Calculations on ZrSiC2 (space group #156) with MACE-MPA-0 (machine-learned potential) yield an enthalpy of formation of 0.11 eV atom⁻¹.

With r2SCAN meta-GGA, we obtain for GeSi7 (space group Pm) a lattice parameter a of 6.365 Å, a length of lattice vector b of 3.847 Å and a lattice parameter c of 6.663 Å.

With PET-MAD-S 1.6+D3(BJ) (machine-learned potential), we obtain for ZrCl4 (space group #13) a volume per atom of 27.4 Å³/atom. In the lab, ZrCl4 (P2/c) shows a volume of 27.82 Å³/atom (diffraction).

Calculations on the InGa5As6 (010) surface (space group #8) (18.6 Å slab) with HSE06+D3(BJ) (remark: doubtful: the result may owe much to the strain of another method's geometry) yield a calculated Eg^dir of 1.236 eV.

With r2SCAN meta-GGA, we obtain for the rock-salt NaCl (110) surface (space group #225) (4.0 Å slab) a calculated Eg^dir of 5.309 eV. Measurements on bulk NaCl (rock salt (B1), Fm-3m) find a band gap of 8.44 eV.

Calculations on a neutral Ti-site vacancy in MgTiO3 (space group #12) (30-site supercell) with PBE+U yield a total spin magnetic moment of the cell of 4.001 Bohr magnetons and a highest spin moment of any atom of 0.947 Bohr magnetons.

Calculations on ordered Ge0.8Si0.2 (space group #166) with r2SCAN meta-GGA yield a lattice parameter a of 3.973 Å and a lattice parameter c of 48.70 Å.

Calculations on a thin film exposing the (311) face of Sr (ca. 8 Å thick) with rSCAN yield an electron work function of 2.64 eV.

With DFT-LDA, we obtain for a N atom occupying a C lattice site (site 1 of 2) in PbC2O4 (space group #2) (on 1 of 8 sublattice sites) a calculated largest energy gap near the Fermi level of 1.065 eV and a calculated occupied-unoccupied gap of 0.459 eV.

Calculations on Y4Sc4Si4O19F (space group P1) with DFT (PBEsol) yield a highest spin moment of any atom of 0.198 Bohr magnetons.

With r2SCAN meta-GGA, we obtain for CsRbLi4I6 (space group C2/m) (remark: doubtful: it includes the strain energy of another functional's geometry) an enthalpy of formation of -1.63 eV atom⁻¹.

Calculations on the WGeSi (100) surface (space group #65) (7.0 Å slab) with vdW-DF2 (remark: doubtful: it includes the strain energy of another functional's geometry) yield a specific surface energy of 1.33 J m-2.

Calculations on the hexagonal GdCl3 (0001) surface (4.1 Å slab) with DFT (PBE) yield a net magnetization of 1.75 μ_B/atom.

With r2SCAN meta-GGA, we obtain for TaWMoP3 (space group #156) a lattice parameter a of 3.259 Å and a lattice parameter c of 9.703 Å.

With DFT-LDA, we obtain for the SC16 AlAs (001) surface (3.5 Å slab) (remark: doubtful: it includes the strain energy of another functional's geometry) a specific surface energy of 0.56 J m-2.

Calculations on Hg substituting for Zn in Zn2Al5 (space group C2/m) (1 in 10) with DFT-LDA (remark: doubtful: it includes the strain energy of another functional's geometry) yield a substitutional energy of 0.21 eV.

Calculations on the Al4SiO8 (001) surface (space group #12) (22.1 Å slab) with RPBE (remark: doubtful: it includes the strain energy of another functional's geometry) yield a specific surface energy of 1.38 J m-2.

With DFT (PBEsol), we obtain for the ordered AlP0.5As0.5 (11-20) surface (space group #160) (13.9 Å slab) (remark: doubtful: it includes the strain energy of another functional's geometry) a specific surface energy of 0.88 J m-2.

With DFT (PBEsol), we obtain for fcc Pd a product of resistivity and electron mean free path, averaged over directions of 4.097 10⁻¹⁶ Ω m², a νH of 0.384, a longitudinal wave velocity of the polycrystalline aggregate of 4.776 km s⁻¹, a vt (polycrystal) of 2.075 km s⁻¹ and a Debye temperature from elastic wave velocities of 285.4 K. Experimentally, it has a Poisson's ratio of 0.39 (296 K, annealed), a longitudinal speed of sound of 4540 m/s (fcc, 293 K), a transverse speed of sound of 1900 m/s, or 1.9 km/s (fcc) and a Debye temperature of 283 K (fcc, 0 K, calorimetric).

With r2SCAN meta-GGA, we obtain for the HfO2 (100) surface (space group #12) (18.9 Å slab) a VBM depth below vacuum of 5.91 eV.

Calculations on rosiaite-type PbSb2O6 with DFT-LDA (remark: doubtful: it includes the strain energy of another functional's geometry) yield an enthalpy of formation of -1.65 eV atom⁻¹.

Calculations on CuSe (space group #194) with SevenNet-0 (machine-learned potential) yield a volume per atom of 16.9 Å³/atom.

With PBE+D3(BJ), we obtain for ordered Al0.2In0.8As0.6Sb0.4 (space group #8) (remark: doubtful: it includes the strain energy of another functional's geometry) an energy of mixing ΔE_mix (reference states: In5As3Sb2 and Al5As3Sb2, both in space group Cm) of 5.704 meV atom⁻¹.

Calculations on the HfWTe8 (100) surface (space group #89) (19.4 Å slab) with DFT (PBE) yield an average DOS within approximately ±0.2 eV of the Fermi level of 0.500 states/eV per atom.

Calculations on zinc-blende Si0.5Ge0.5 with HSEsol yield a calculated band gap Eg of 1.07 eV. In experiments on Si0.5Ge0.5 (alloy, amorphous), the optical gap is 1.43 eV (film, hydrogenated a-Si,Ge:H, about 50 at.% Ge, magnetron sputtered, Tauc plot).

With DFT (PBE), we obtain for the Si3CGe2 (100) surface (space group #119) (3.6 Å slab) (remark: doubtful: the gap is so narrow that the bands may be crossed or inverted) a calculated Eg^dir of 0.035 eV.

With rev-vdW-DF2, we obtain for a Bi atom occupying a Te lattice site (site 1 of 4) in Ti3MoSe4Te4 (space group #156) (x_Bi = 25%) a lattice parameter a of 3.502 Å, a lattice parameter c of 27.29 Å, a ⟨d⟩ from the doped site to its 3 NNs of 3.061 Å and a relative variation of the volume per atom of -0.063 %.

Calculations on the CoCuAl (110) surface (space group #107) (4.0 Å slab) with DFT (PBEsol) yield a specific surface energy of 1.91 J m-2.

With DFT (PBEsol), we obtain for the chalcopyrite CdGeP2 (110) surface (6.1 Å slab) a ⟨dNN⟩ of 2.346 Å, a slab thickness between the outermost nuclei of 4.827 Å and a separation of the closest pair of atoms of 2.227 Å.

Calculations on a neutral O vacancy (site 7 of 8) in MgZn7O8 (space group P3m1) (48-atom cell) with DFT (PBEsol) yield a mean outward NN displacement Δr around the defect of -0.232 Å and a displacement d_max of the most displaced host atom of 0.320 Å.

With PBEsol+D3(BJ), we obtain for neutral antisite Hg on the Cd sublattice in ordered Cd0.5Hg0.5S0.5Se0.5 (space group #160) (28-site supercell) a calculated occupied-unoccupied gap of 0.000 eV.

With r2SCAN meta-GGA, we obtain for the (11-20) surface of Sn2GeSi (space group P3m1) (8.4 Å film, hydrogen-capped) a γ (relative to bulk and molecular H2) of 0.103 J m-2.